| crystal | symmetry | case | theory | result | experiment |
|---|---|---|---|---|---|
| orthorhombic NiCu | Cmmm, orthorhombic | - | GGA-PBEsol | calculated density 9.377 g/cc; ⟨d_NN⟩ 2.418 Å; a-axis lattice constant 2.573 Å; b-axis length 4.095 Å; c-axis lattice parameter 4.109 Å; shortest interatomic distance involving Ni 2.418 Å | - |
| ScAl3N4 | P-43m | - | DFT-LDA | calculated density 3.384 g/cc; ⟨d_NN⟩ 1.921 Å; a-axis lattice constant 4.469 Å; average distance from the Sc site to its 4 nearest neighbors 2.034 Å | - |
| AlSb | F-43m | - | DFT-LDA | calculated density 4.288 g/cc; ⟨d_NN⟩ 2.655 Å; a-axis lattice constant 6.131 Å; average distance from the Sb site to its 4 nearest neighbors 2.655 Å | density = 4.26 g/cm³ (cubic, 298 K), a = 6.138 Å (zincblende, 300 K) |
| cubic Li2RhAl | F-43m, cubic | - | GGA-PBEsol | calculated density 4.568 g/cc; ⟨d_NN⟩ 2.570 Å; a-axis lattice constant 5.935 Å; average distance from the Rh site to its 8 nearest neighbors 2.570 Å | a = 6.011 Å (diffraction) |
| trigonal Nb2Mo2Se5Te3 | P3m1, trigonal | - | PBE+D3(BJ) | calculated density 7.249 g/cc; ⟨d_NN⟩ 2.612 Å; a-axis lattice constant 3.423 Å; c-axis lattice parameter 26.09 Å; average distance from the Nb site to its 6 nearest neighbors 2.678 Å | - |
| GaAlN2 | P3m1 | P3m1 order with 38% unlike pairs | GGA-PBE | calculated density 4.624 g/cc; ⟨d_NN⟩ 1.923 Å; a-axis lattice constant 3.172 Å; c-axis lattice parameter 20.56 Å | - |
| tetragonal magnesium gallium selenide | I-42m, tetragonal | - | GGA-PBE | calculated density 4.353 g/cc; ⟨d_NN⟩ 2.483 Å; a-axis lattice constant 5.548 Å; c-axis lattice parameter 11.89 Å; average distance from the Mg site to its 4 nearest neighbors 2.595 Å | - |
| VN | Fm-3m | - | GGA-PBEsol | calculated density 6.386 g/cc; ⟨d_NN⟩ 2.036 Å; a-axis lattice constant 4.073 Å; average distance from the V site to its 6 nearest neighbors 2.036 Å | density = 6.13 g/cm³ (298 K), a = 4.132 Å |
| orthorhombic Cs2TaNbO6 | Pmm2, orthorhombic | - | GGA-PBEsol | calculated density 5.963 g/cc; ⟨d_NN⟩ 2.107 Å; a-axis lattice constant 3.821 Å; b-axis length 7.643 Å; c-axis lattice parameter 6.060 Å; average distance from the Cs site to its 12 nearest neighbors 3.310 Å | - |
| orthorhombic Ag3Zn3Pb2 | Pmm2, orthorhombic | - | r2SCAN meta-GGA | calculated density 9.639 g/cc; ⟨d_NN⟩ 2.787 Å; a-axis lattice constant 4.443 Å; b-axis length 5.719 Å; c-axis lattice parameter 6.334 Å; average distance from the Pb site to its 12 nearest neighbors 3.261 Å | - |
| cubic Sr2ZrTiO6 | Fm-3m, cubic | - | GGA-PBEsol | calculated density 5.292 g/cc; ⟨d_NN⟩ 2.135 Å; a-axis lattice constant 8.016 Å; average distance from the Sr site to its 8 nearest neighbors 2.835 Å | - |
| RbCd2BO3F2 | R32 | - | GGA-PBE | calculated density 3.457 g/cc; ⟨d_NN⟩ 1.911 Å; a-axis lattice constant 5.246 Å; c-axis lattice parameter 24.62 Å; average distance from the Cd site to its 4 nearest neighbors 2.175 Å | - |
| orthorhombic CuCd2ZnO4 | Amm2, orthorhombic | - | GGA-PBEsol | calculated density 6.604 g/cc; ⟨d_NN⟩ 2.022 Å; a-axis lattice constant 3.648 Å; b-axis length 7.260 Å; c-axis lattice parameter 7.931 Å; average distance from the Cu site to its 4 nearest neighbors 1.961 Å | - |
| tetragonal SnBi2Se4 | I-4m2, tetragonal | - | r2SCAN meta-GGA | calculated density 6.899 g/cc; ⟨d_NN⟩ 2.930 Å; a-axis lattice constant 5.914 Å; c-axis lattice parameter 11.73 Å; average distance from the Bi site to its 6 nearest neighbors 2.947 Å | - |
| CdS | P63mc | - | r2SCAN meta-GGA | calculated density 4.712 g/cc; ⟨d_NN⟩ 2.547 Å; a-axis lattice constant 4.162 Å; c-axis lattice parameter 27.15 Å; average distance from the Cd site to its 4 nearest neighbors 2.548 Å | CdS (greenockite, hexagonal, P63mc): density = 4.82 g/cm³ |
| Ru2GaP | P21 | - | GGA-PBE | calculated density 8.995 g/cc; ⟨d_NN⟩ 2.357 Å; a-axis lattice constant 4.780 Å; b-axis length 4.825 Å; c-axis lattice parameter 4.864 Å; conventional unit-cell parameter β 94.57 ° | - |
| hexagonal CoPd | P-6m2, hexagonal | - | GGA-PBEsol | calculated density 10.75 g/cc; ⟨d_NN⟩ 2.596 Å; a-axis lattice constant 2.652 Å; c-axis lattice parameter 4.194 Å; average distance from the Pd site to its 12 nearest neighbors 2.624 Å | - |
| MgO | Fm-3m | - | GGA-PBEsol | calculated density 3.588 g/cc; ⟨d_NN⟩ 2.105 Å; a-axis lattice constant 4.210 Å; shortest interatomic distance involving Mg 2.105 Å | density = 3.584 g/cm³ (rock salt, 298 K, X-ray density), a = 4.2 Å (rock salt, powder XRD) |
| monoclinic Hf2ZrGeO8 | P2, monoclinic | - | r2SCAN meta-GGA | calculated density 6.863 g/cc; ⟨d_NN⟩ 1.971 Å; a-axis lattice constant 5.515 Å; b-axis length 5.525 Å; c-axis lattice parameter 5.836 Å; conventional unit-cell parameter β 118.0 ° | - |
| cubic ordered Ga0.25Sc0.75N | P-43m, cubic | - | GGA-PBE | calculated density 3.876 g/cc; ⟨d_NN⟩ 2.056 Å; a-axis lattice constant 4.815 Å; average distance from the Sc site to its 4 nearest neighbors 2.106 Å | - |
| L12 TaCo3 | Pm-3m | - | GGA-PBE | calculated density 12.36 g/cc; ⟨d_NN⟩ 2.571 Å; a-axis lattice constant 3.636 Å; average distance from the Co site to its 12 nearest neighbors 2.571 Å | density = 12.25 g/cm³ (α, Cu3Au type, X-ray density, metastable phase, X-ray diffraction), a = 3.647 Å (295 K) |
| monoclinic Ta4WZr2C7 | Cm, monoclinic | - | r2SCAN meta-GGA | calculated density 12.09 g/cc; ⟨d_NN⟩ 2.215 Å; a-axis lattice constant 13.96 Å; b-axis length 3.186 Å; c-axis lattice parameter 7.822 Å; conventional unit-cell parameter β 112.0 ° | - |
| monoclinic ordered WS1.25Se0.75 | Pm, monoclinic | ordered Pm structure with 35% unlike-atom pairs | PBE+D3(BJ) | calculated density 8.556 g/cc; ⟨d_NN⟩ 2.439 Å; a-axis lattice constant 5.539 Å; b-axis length 3.199 Å; c-axis lattice parameter 12.40 Å; conventional unit-cell parameter β 90.01 ° | - |
| tetragonal YGa2AlN4 | I-4m2, tetragonal | - | GGA-PBEsol | calculated density 6.026 g/cc; ⟨d_NN⟩ 2.026 Å; a-axis lattice constant 4.536 Å; c-axis lattice parameter 8.342 Å; average distance from the Ga site to its 6 nearest neighbors 2.195 Å | - |
| tetragonal lutetium niobate | P-4m2, tetragonal | at 12 GPa | GGA-PBEsol | calculated density 8.951 g/cc | - |
| tetragonal Ga3PSb2 | I4/mmm, tetragonal | - | GGA-PBE | calculated density 5.976 g/cc; ⟨d_NN⟩ 2.614 Å; a-axis lattice constant 3.839 Å; c-axis lattice parameter 18.23 Å; average distance from the Ga site to its 6 nearest neighbors 2.872 Å | - |
| trigonal GeMoCSn | P3m1, trigonal | - | GGA-PBE | calculated density 6.652 g/cc; ⟨d_NN⟩ 2.175 Å; a-axis lattice constant 3.478 Å; c-axis lattice parameter 7.130 Å; average distance from the Mo site to its first coordination shell 1.998 Å | - |
| cubic CaFeH3 | Pm-3m, cubic | - | GGA-PBEsol | calculated density 3.964 g/cc; ⟨d_NN⟩ 1.874 Å; a-axis lattice constant 3.461 Å; average distance from the Fe site to its 6 nearest neighbors 1.730 Å | - |
| CuPt-ordered In0.5Ga0.5As | R3m, rhombohedral | - | GGA-PBE | calculated density 5.202 g/cc; ⟨d_NN⟩ 2.542 Å; a-axis lattice constant 4.223 Å; c-axis lattice parameter 20.73 Å; shortest interatomic distance involving Ga 2.493 Å | - |
| elpasolite K2NaYF6 | - | - | GGA-PBE | calculated density 2.880 g/cc; ⟨d_NN⟩ 2.373 Å; a-axis lattice constant 8.885 Å; average distance from the K site to its 12 nearest neighbors 3.142 Å | - |
| K4CdAs2 | R-3m | - | GGA-PBEsol | calculated density 2.647 g/cc; ⟨d_NN⟩ 2.977 Å; a-axis lattice constant 5.737 Å; c-axis lattice parameter 27.64 Å; average distance from the Cd site to its 2 nearest neighbors 2.479 Å | a = 5.797, c = 27.724 Å (diffraction) |
| Li2RhGa | F-43m | +3% biaxial strain in the (001) plane | GGA-PBEsol | calculated density 5.846 g/cc; ⟨d_NN⟩ 2.584 Å; shortest center-to-vertex distance in the Li coordination polyhedron 2.584 Å; distance from Li to its farthest first-shell neighbor 2.584 Å; (001) out-of-plane strain -3.461 % | - |